Simulation summary

MgGe3Zn2O6 in P3m1 by SevenNet-0 (machine-learned potential) -> volume 14.4 Å³/atom
SnSiGe2O8 in P-1, -0.5% (001) biaxial strain by BLYP -> volume 10.2 Å³/atom
AgScF4 in R-3m by SevenNet-l3i5 (machine-learned potential) -> volume 13.8 Å³/atom
hexagonal Na3Sb in P63/mmc, at 4 GPa by PBE+D3(BJ) -> volume 24.4 Å³/atom; vs measured: Na3Sb (P63/mmc) at ambient pressure: volume = 29.48 Å³/atom (diffraction)
SiPBr in Ima2, ε_[001] = +3%, uniaxial by PBE+D3(BJ) -> volume 26.5 Å³/atom
PdPtNi2O4 in C2/m, -2.4% biaxial strain in the (100) plane by LDA -> volume 9.8 Å³/atom
marcasite-type FeP2 in Pnnm, +1.5% biaxial strain in the (001) plane by LDA -> volume 12.4 Å³/atom
Au2WS4 in P-42m, ε_[110] = +3%, uniaxial by PET-OMat-S+D3(BJ) (machine-learned potential) -> volume 24.4 Å³/atom